First-principles data

## bis(N,N'-diisopropylacetamidinato)cobalt adsorbed on hydroxylated α-Al2O3(0001), with 15.3 bridging OH per nm², non-dissociative adsorption, θ = 0.73 nm⁻²
r2SCAN+rVV10 results
remark: not checked against measurements
adsorption energy (negative if bound): -1.28 eV

## CH3C(O)CC(CH3)O adsorbed on Ir(111)
optB88-vdW//rev-vdW-DF2 results
remark: the same calculation in rev-vdW-DF2 missed its lab check
formation energy (against CH4(g), H2O(g) and H2(g)): 4.21 eV

## amorphous indium-gallium oxide (3:1 In:Ga), O atom (bonded to 3 In and 1 Ga; 2.37 Å from the defect) at an O vacancy holding one H (charge +1; as H on metal; the missing O was bonded to 3 In and 1 Ga; nearest metals In at 2.0 Å, In at 2.2 Å, In at 2.3 Å, Ga at 2.9 Å and In at 3.7 Å)
LAK on r2SCAN geometries results
remark: such values missed their lab check; a learned potential made the glass
quadrupole coupling C_Q of ¹⁷O: -2.16 MHz

## reduced-density amorphous InGaZnO4 (ρ = 4.75 g cm⁻³), hydroxyl's O at interstitial H (charge +1)
HSE06 ΔSCF on r2SCAN geometries results
remark: a learned potential made the glass; without the cell's charged background, about 0.2 eV higher per unit of positive charge; some sites aren't minima in HSE06; some sites include a lasting rearrangement of the glass
core-level O 1s binding-energy shift (relative to its element's mean in the defect-free film, mean over 32 sites): 1.74 eV
core-level O 1s binding-energy shift (relative to its element's mean in the defect-free film, lowest of 32 sites): 0.92 eV
core-level O 1s binding-energy shift (relative to its element's mean in the defect-free film, highest of 32 sites): 2.34 eV
core-level O 1s binding-energy shift (relative to its element's mean in the defect-free film, mean over the 4 sites where it's bonded to 1 Ga and 1 Zn): 1.76 eV
core-level O 1s binding-energy shift (relative to its element's mean in the defect-free film, mean over the 4 sites where it's bonded to 2 In): 1.62 eV
core-level O 1s binding-energy shift (relative to its element's mean in the defect-free film, mean over the 3 sites where it's bonded to 2 In and 1 Ga): 1.62 eV

## PdSn4 (space group Ccce), axes c < a < b
r2SCAN meta-GGA results
lattice constant a: 6.484 Å
lattice constant b: 11.571 Å
lattice constant c: 6.433 Å
measured: a = 6.441 Å (298 K, Bond X-ray diffractometry, on the paper's own axes)

## gas-phase dissociation SiCpMe3 → SiCpMe2 + CH3
r2SCAN-D4//ωB97X-D3(BJ) results
remark: not checked against measurements
bond dissociation energy at 0 K: 3.60 eV

## adsorbed cyclo[CH2CH2CH2CHCH] on the Ni-terminated δ-Ni2Si(100) surface (axes b < a < c)
detailed balance with unit sticking on r2SCAN+rVV10//rev-vdW-DF2 results
remark: the same calculation in rev-vdW-DF2 missed its lab check on binding energies
log10 of the desorption rate constant in s⁻¹ (200 °C): -0.9
log10 of the desorption rate constant in s⁻¹ (300 °C): 2.3
log10 of the desorption rate constant in s⁻¹ (400 °C): 4.5

## Y3Ni4B4C3 (space group No. 139), relaxed using the r2SCAN functional
r2SCAN with spin–orbit coupling results
product ρλ of resistivity and mean free path (constant mean free path, along a): 17.6 ×10⁻¹⁶ Ω m²
product ρλ of resistivity and mean free path (constant mean free path, along c): 31.2 ×10⁻¹⁶ Ω m²
product ρλ of resistivity and mean free path (constant mean free path, from the conductivity's mean over directions): 20.6 ×10⁻¹⁶ Ω m²

## 4H-silicon carbide, carbon–silicon divacancy, 4H polytype, charge -1, spin 1/2, on the quasi-cubic site of C and the quasi-cubic site of Si, about Cs symmetry, nucleus: Si with 4 C at 1.84 to 1.90 Å, 1.84 Å from the atom with the most spin
HSE06 hybrid DFT results
net spin on the atom (in its Voronoi cell): 0.010 electrons
net s spin on the atom (in its PAW sphere): -0.003 electrons
net p spin on the atom (in its PAW sphere): -0.008 electrons
net d spin on the atom (in its PAW sphere): 0.011 electrons

## monoclinic HfO2 (space group P21/c), interstitial Mo, net spin 1 μB at charge +5 and 2 μB at charge +4
HISS results
remark: the spin is unsure; an unsure charge correction; the host also self-traps holes; such barriers missed their lab check, and real ones can be far lower
classical capture barrier from the configuration-coordinate curves (hole capture at charge +4): 0.08 eV
Marcus capture barrier (hole capture at charge +4): 0.07 eV

## amorphous SiO2 with one OH group to six Si (modelled as Si36O75H6), reaction Si-OH + NH3 → Si-NH2 + H2O of one molecule with one Si-OH bond, at one 1.61 Å bond picked as typical, with the attacked Si bonded to 4 O, and the leaving O to 1 H and 1 Si at an angle of 119° to the bond
r2SCAN on r2SCAN+rVV10 geometries results
remark: not checked against measurements; the glass is a bond-switching model
energy of the molecule beside the bond before it reacts (relative to the free gas and the empty glass): -0.24 eV

## the gas-phase dissociative ionization e⁻ + W(CO)4(SMe2) → W(CO)4 + Me2S⁺ + 2 e⁻
r2SCAN-D4//ωB97X-D3(BJ) results
remark: not checked against measurements
thermochemical threshold energy at 0 K: 10.14 eV